* Ni2PtTiGe2 (space group P4mm): PET-OMat-S (machine-learned potential) formation energy -0.5 eV per atom
* Co3Cr (space group I4/mmm), +1% biaxial strain parallel to (001): PBEsol (remark: doubtful) lattice constant a 3.482 Å, lattice constant c 6.819 Å, density 9.193 g/cm³, mean distance to the nearest neighbour 2.437 Å, shortest distance from Cr to its first shell of neighbours 2.437 Å, longest distance from Cr to its first shell of neighbours 2.462 Å
* C4H12F4O2Se2Sn2 (space group P-1), at 1.5 GPa: r2SCAN+D3(BJ)-ATM hole mass (harmonic mean over directions) 1.975 m_e
* Sc4TeS2 (space group Cmcm), (010) in-plane biaxial strain of +1.5%, no out-of-plane cell relaxation: r²SCAN mean distance to the nearest neighbour 2.592 Å, shortest distance from Sc to its first shell of neighbours 2.511 Å, longest distance from Sc to its first shell of neighbours 2.625 Å
* HgCdS2 (space group P21/m): HLE16 calculated band gap 1.7 eV
* Zr6CSn (space group R-3): PBEsol (remark: without LO-TO splitting) highest zone-center phonon frequency 588 cm⁻¹
* Pd2HfMg (space group Fm-3m): SCAN formation energy -0.8 eV per atom
* HfMoZr4N6 (space group Pm), +2.4% uniaxial strain along [001], other dimensions held: r2SCAN+rVV10 density of states within about 0.4 eV of the Fermi level 0.317 states/eV per atom, energy relative to the unstrained cell 8.878 meV/atom, uniaxial stress, positive in tension 10.07 GPa
* BiMgRbCl6 (space group P312), at 3 GPa: vdW-DF-C09 volume 27 Å³ per atom
* chromium sulfide chloride (CrSCl) (space group Pmmn): HSE12 largest spin moment on one atom 3.046 μB
* GaRhIrSc3 (space group I4/mmm), at the lattice parameters of Sc3IrRhSn: r²SCAN mean distance to the nearest neighbour 2.862 Å, mean distance from the Ga site to its 12 nearest neighbours 3.138 Å
* Ga2TeS (space group P4/mmm): r2SCAN+SOC (remark: doubtful) mean Fermi velocity 9.235 10⁵ m/s
* Ag2Cd2InGa (space group Pm): r²SCAN shortest distance from Cd to its first shell of neighbours 2.885 Å, longest distance from Cd to its first shell of neighbours 3.579 Å
* Mn3Pt (space group P-4m2): BEEF-vdW net magnetic moment 0.0 μB per atom
* WTaN2 (space group P-3m1): PET-MAD-S 1.6 (machine-learned potential) volume 10 Å³ per atom
* Hg2Zn3Se5 (space group R3m): Stillinger-Weber (force field) elastic constant C44 19.19 GPa, Poisson's ratio (Hill average) 0.325, longitudinal speed of sound in a polycrystal 3.732 km/s, transverse speed of sound in a polycrystal 1.901 km/s, elastic Debye temperature 217.5 K
* HfK2HF5 (space group Amm2), at 4 GPa: PBEsol onset of strong absorption (10 per μm) 5.393 eV, reflectance at 589 nm 6.465 %, refractive index at 589 nm 1.682, extinction coefficient at 589 nm 0.000, refractive index at 193 nm 1.466, extinction coefficient at 193 nm 0.216
* C14H22CuN4 (space group P-1): rVV10 (remark: doubtful) mean electron effective mass 4.67 electron masses
* AlGaNSb (space group Pm): HSE06 calculated band gap 0.0 eV
* Ga2AlZnBa (space group Imm2): PBEsol (remark: without LO-TO splitting) highest zone-center phonon frequency 238 cm⁻¹
* Y2NiAl4Ge2 (space group I4/mmm): SevenNet-0 (machine-learned potential) volume 19 Å³ per atom
* Ba2P2O5 (space group P4/mmm), at the lattice parameters of Ba2V2O5: WC density of states within about 0.2 eV of the Fermi level 0.113 states/eV per atom
* NiHf2Si3 (space group Fmmm): vdW-DF2 formation energy -0.3 eV per atom
* Ga4NbZr (space group P6/mmm): HSE06 (remark: doubtful: it includes the strain energy of another functional's geometry) formation energy -0.3 eV per atom
* Pb3O4 (space group Pbam), +1% biaxial strain in the (001) plane: r²SCAN volume 17 Å³ per atom [expt.: unstrained Pb3O4 (P42/mbc): volume 18.20 Å³/atom (293 K, diffraction)]
* Fe2CuInS4 (space group I-42m), +1.5% biaxial strain parallel to (001): PBEsol net magnetic moment 0.0 μB per atom
* FeW4 (space group I4/m), at the lattice parameters of Cr4Fe: r²SCAN net magnetic moment 0.4 μB per atom
* Co2OS (space group Pmmn): r²SCAN (remark: doubtful: a missing or small moment may come from starting with too little spin, or none) density of states within about 0.2 eV of the Fermi level 0.585 states/eV per atom
* Au3InSbBi (space group P21/m): r²SCAN (remark: doubtful: it includes the strain energy of another functional's geometry) formation energy 0.0 eV per atom
* BiLu5S4 (space group Immm): r2SCAN+SOC calculated band gap 0.0 eV
* Al2GaIn3Sb5P (space group Cm): MS0 onset of strong absorption (10 per μm) 1.661 eV, reflectance at 589 nm 42.64 %, refractive index at 589 nm 4.319, extinction coefficient at 589 nm 1.351, refractive index at 193 nm 0.831, extinction coefficient at 193 nm 2.235
* W3CrB4 (space group Imm2): PBEsol formation energy -0.5 eV per atom